Calculated properties

Sc2Al4As5Se (C2) / DFT-r2SCAN / cell volume per atom: 19 Å^3/atom
Cd4ZnSSe4 (R3m) / DFT-HSE06 / cell volume per atom: 27 Å^3/atom
SrSn2Te3 (C2/m) / N12 / cell volume per atom: 34 Å^3/atom
Y4Hf3 (I4/mmm) / MS0 / cell volume per atom: 27 Å^3/atom
TaRh (P2/m) / DFT-PBEsol / cell volume per atom: 15 Å^3/atom
BeCd4S2Te3 (Cm) / DFT-PBEsol / cell volume per atom: 28 Å^3/atom
CaLaPd4Ga2 (P-6m2) / DFT-PBEsol / cell volume per atom: 19 Å^3/atom
TaNb3Ti2C6 (C2/m) / MACE-MPA-0 (machine-learned potential) / cell volume per atom: 11 Å^3/atom
Ba2LaRh (P4/nmm) / PET-MAD-S 1.6 (machine-learned potential) / cell volume per atom: 42 Å^3/atom
SrVO3 (R-3m) / DFT-r2SCAN (remark: doubtful: the cells may be in different spin or electronic states, so their differences needn't come from the stated change) / cell volume per atom: 11 Å^3/atom [expt.: SrVO3 (Pm-3m): volume 11.32 Å³/atom (diffraction)]
K2Al2As2O (P-1) / DFT-HSE06 / cell volume per atom: 23 Å^3/atom
Sc3Hf2ZrIr6 (Cmmm) / DFT-PBEsol / cell volume per atom: 17 Å^3/atom
CaPdBN (P4/nmm) / PET-MAD-S 1.6 (machine-learned potential) / cell volume per atom: 13 Å^3/atom
Sc6C2Bi3 (I4/mmm) / DFT-PBEsol / cell volume per atom: 21 Å^3/atom
Cs2ZnSi (Cmcm) / DFT-PBEsol / cell volume per atom: 36 Å^3/atom
In4AsSb3 (C2/m) / DFT-r2SCAN / cell volume per atom: 27 Å^3/atom